Ag₂AlBS₄ [C2, no. 5] by GGA-PBEsol => volume 18.1 Å^3/atom
CuAgAl₂S₂Te₂ [P1, no. 1] by r²SCAN => volume 23.9 Å^3/atom
Ti₂In₂N [R3̄m, no. 166] by GGA-PBEsol => volume 16.1 Å^3/atom
MgCd₂STeSe [C2/c, no. 15] by DFT-LDA => volume 22.1 Å^3/atom
barium monosilicide (BaSi) [Pnma, no. 62] by SevenNet-0 (machine-learned potential) => volume 31.8 Å^3/atom [experiment: BaSi (Cmcm): volume 30.97 Å³/atom (diffraction)]
Mg2Ge2PAs3 [C2] by PBEsol+D3 => volume 23.9 Å^3/atom
SrMg5Ni2 [C2/m] by PET-OMat-S (machine-learned potential) => volume 21.8 Å^3/atom
ordered Si₀.₆₂₅Ge₀.₃₇₅O₂ [P1, no. 1] by GGA-PBEsol => volume 12.2 Å^3/atom
LiTiIrSn [F4̄3m, no. 216] by HSE => volume 15.2 Å^3/atom
Mg₂Y₆C [C2/m, no. 12] by GGA-PBEsol => volume 26.5 Å^3/atom
HfNiGa [P6̄2m, no. 189] by r²SCAN => volume 15.2 Å^3/atom
NaBTiO4 [I-4] by r²SCAN => volume 12.6 Å^3/atom
Ba₂SrIn₂As₃P [Cm, no. 8] by HSE => volume 29.7 Å^3/atom
hexagonal C40 titanium disilicide by DFT-LDA => volume 13.5 Å^3/atom [experiment: TiSi2 (Fddd): volume 14.14 Å³/atom (diffraction)]
CuAuInAlTe4 [I-4] by DFT-LDA => volume 28.8 Å^3/atom
SrHSBr [P63mc] by r²SCAN => volume 28.3 Å^3/atom
SrZn2InGa [Imm2] by r2SCAN+D4 => volume 21.6 Å^3/atom
Fr₂NiH₃F [Fmm2, no. 42] by r²SCAN => volume 24.2 Å^3/atom
LaPdZn₂Si [Imm2, no. 44] by r²SCAN => volume 18.8 Å^3/atom
Pb4SnSSe4 [I4/m] by GGA-PBEsol => volume 27.5 Å^3/atom
NiPd₇Cu₂ [Amm2, no. 38] by HSE (remark: doubtful) => volume 14.2 Å^3/atom
Nb₃CN₂ [Immm, no. 71] by PET-OMat-S (machine-learned potential) => volume 11.3 Å^3/atom
ZrCd₃ [Pm3̄m, no. 221] by r²SCAN => volume 21.1 Å^3/atom [experiment: ZrCd3 (P4/mmm): volume 20.99 Å³/atom (diffraction)]
ordered Cs₀.₅Na₂Li₀.₅Bi [P3m1, no. 156] by PET-MAD-S 1.6+D3(BJ) (machine-learned potential) => volume 34.1 Å^3/atom
TiAl2Cu2 [R-3m] by MACE-MPA-0 (machine-learned potential) => volume 14.3 Å^3/atom
HBiSe₂O₆ [Cmc2₁, no. 36] by r2SCAN+D3(BJ) => volume 16.7 Å^3/atom
TaVSi₂As₂ [P4mm, no. 99] by SevenNet-0 (machine-learned potential) => volume 15.5 Å^3/atom
YGa₄ [Imma, no. 74] by GGA-PBEsol => volume 18.3 Å^3/atom
Rh₂Pd [P3̄m1, no. 164] by MACE-MPA-0 (machine-learned potential) => volume 14.5 Å^3/atom
HfMo2N3 [P6322] by r²SCAN => volume 10.6 Å^3/atom
NbW₄ [I4/m, no. 87] by r2SCAN+SOC => volume 16.3 Å^3/atom
Ta₃V₃Rh₂ [R32, no. 155] by GGA-PBEsol => volume 15.0 Å^3/atom